Computed values

- Li2In2SiSe6 (Cc): AM05 cell volume per atom 25.7 Å3/atom; vs experiment: volume = 25.07 Å³/atom (296 K, diffraction)
- chromium germanium carbide MAX phase: vdW-DF3-opt2 C33 346 GPa, C44 100 GPa, C66 78.8 GPa
- spinel iron(II) orthogermanate: r2SCAN cell volume per atom 10.5 Å3/atom; vs experiment: volume = 10.63 Å³/atom (diffraction)
- Sc5Pb3 (P63/mcm): PBE cell volume per atom 24.6 Å3/atom; vs experiment: volume = 23.90 Å³/atom (diffraction)
- orthorhombic germanium(II) sulfide (Pnma): revPBE (remark: it relaxed far from the starting structure) cell volume per atom 36.2 Å3/atom; vs experiment: volume = 20.48 Å³/atom (diffraction)
- olivine S4Tm2Zn, r²SCAN-relaxed geometry: LC-ωPBE (remark: 4f levels left out) calculated direct gap Eg^dir 8.28 eV; vs experiment: band gap = 3.6 eV (olivine type)
- BiO12Pb3V3 (Cc): r2SCAN0 cell volume per atom 16.4 Å3/atom
- A15 vanadium-gallium: BEEF-vdW net magnetization 0.23 μ_B/atom
- LuSi (Cmcm): OFR2 a 4.112 Å, cell parameter along the b axis 10.187 Å, unit-cell edge length c 3.737 Å; vs experiment: a = 4.15, c = 3.75 Å (on the paper's own axes)
- FeSi-type osmium monosilicide, r²SCAN-relaxed geometry: r2SCAN0 calculated direct gap Eg^dir 1.96 eV; vs experiment: band gap = 0.34 eV (cubic FeSi type, 300 K)
- lanthanum magnesium titanate (La2MgTiO6) (P21/c): BLYP static k value 39.4; vs experiment: static permittivity = 27.6 (complex perovskite, at microwave frequency)
- K2NiF4-type Ba2S4Zr, using the r2SCAN-rVV10 relaxed structure: G0W0 from r2SCAN calculated E_gap 1.83 eV